## La2Rh2SiGeN2 in Imma
r2SCAN results
atomic volume: 16.9 Å3/atom

## La3Ru2Ge3 in C2/m, -1% biaxial strain in the (010) plane
PBEsol results
atomic volume: 22.2 Å3/atom

## Hf5Ga4 in P63/mcm, No. 193
vdW-DF3-opt2 results
atomic volume: 18.5 Å3/atom

## Mo4AuGeC2 in P-6m2, No. 187, -2.4% uniaxial strain along [11-20]
PBEsol results
atomic volume: 13.2 Å3/atom

## Mg3Cu2In2 in R-3m, No. 166
MACE-MPA-0 (machine-learned potential) results
atomic volume: 19.6 Å3/atom

## CrSCl in P3m1, No. 156
r2SCAN+rVV10 results
atomic volume: 19.7 Å3/atom

## Ti4Co3 in R-3
PBEsol results
atomic volume: 13.0 Å3/atom

## Hf3Zr3CoBi2 in P-62m, No. 189, +0.5% biaxial strain in the (0001) plane
PET-MAD-S 1.6 (machine-learned potential) results
atomic volume: 21.9 Å3/atom

## VGe2 in P6222, +1% biaxial strain in the (0001) plane
PBEsol results
atomic volume: 14.4 Å3/atom

## C6H4FNO2 in P-1, No. 2, at 1.5 GPa
r2SCAN+D3(BJ) results
atomic volume: 9.2 Å3/atom

## Sn2ZrPbO6 in P4mm, No. 99, at 2.5 GPa
PBEsol results
atomic volume: 13.7 Å3/atom

## RbI in R3m, No. 160
r2SCAN results
atomic volume: 50.8 Å3/atom
expt.: RbI (Fm-3m): volume 49.47 Å³/atom (diffraction)

## PuRh3 in Pm-3m, +2% biaxial strain in the (110) plane
PET-OMat-S (machine-learned potential) results
atomic volume: 16.8 Å3/atom
expt.: unstrained PuRh3 (Pm-3m): volume 16.11 Å³/atom (diffraction)

## H6VO3F3 in R3m, at 1.5 GPa
PET-OMat-S+D3(BJ) (machine-learned potential) results
atomic volume: 9.0 Å3/atom

## MgRh4Al3 in Cmmm, No. 65, +1.5% biaxial strain in the (001) plane
PET-OMAD-S (machine-learned potential) results
atomic volume: 13.7 Å3/atom

## TaCu5 in P-62m, No. 189
rev-vdW-DF2 results
atomic volume: 12.7 Å3/atom

## Pt2NiAl3 in P-4m2
r2SCAN results
atomic volume: 16.5 Å3/atom

## AlB2-type ZrB2, -3% uniaxial strain along [1-100]
SOGGA results
atomic volume: 9.8 Å3/atom
expt.: unstrained ZrB2 (P6/mmm): volume 10.18 Å³/atom (diffraction)

## CoNiAs in F-43m, No. 216
WC results
atomic volume: 12.9 Å3/atom

## Sr2Au2PAs in P-6m2, No. 187, +2.4% uniaxial strain along [11-20]
GAM results
atomic volume: 25.7 Å3/atom

## MnZnS2 in P3m1, spins ferromagnetic
r2SCAN results
atomic volume: 20.9 Å3/atom

## MgZn3Se3Te in Amm2, No. 38
BLYP results
atomic volume: 27.6 Å3/atom

## ordered Sc0.25Al0.75N in R3m, No. 160
PET-OMat-S (machine-learned potential) results
atomic volume: 11.6 Å3/atom

## Zn6S2SeTe3 in P3m1, No. 156
PBEsol results
atomic volume: 23.9 Å3/atom

## MnMo5 in Cmmm, No. 65
PBEsol results
remark: not the ground state
atomic volume: 14.6 Å3/atom

## C8H10 in Pbca, -3% biaxial strain in the (100) plane
r2SCAN+D3(BJ) results
remark: doubtful: two programs disagree under rVV10
atomic volume: 8.9 Å3/atom
expt.: unstrained C8H10 (Pbca): volume 9.77 Å³/atom (150 K, diffraction)

## NaGaSTe in Ima2, No. 46, at 4.5 GPa
PBEsol results
remark: doubtful: two programs disagree under PBEsol
atomic volume: 21.4 Å3/atom

## chalcopyrite AgAlSe2, -1% biaxial strain in the (001) plane
HSE06 results
atomic volume: 24.6 Å3/atom
expt.: unstrained AgAlSe2 (I-42d): volume 23.83 Å³/atom (diffraction)

## LiNbO3-type ZnSnO3, -0.75% biaxial strain in the (11-20) plane
HSE06 results
atomic volume: 11.2 Å3/atom

## XeC2O4F2 in C2/m, No. 12, -4.5% biaxial strain in the (100) plane
HSE06+D3(BJ) results
atomic volume: 17.3 Å3/atom

## Cs3TaO4 in I-42m, No. 121
rSCAN results
atomic volume: 27.6 Å3/atom

## InGa2TeSe2 in P3m1, No. 156, at 1 GPa
HSE06+D3 results
atomic volume: 27.4 Å3/atom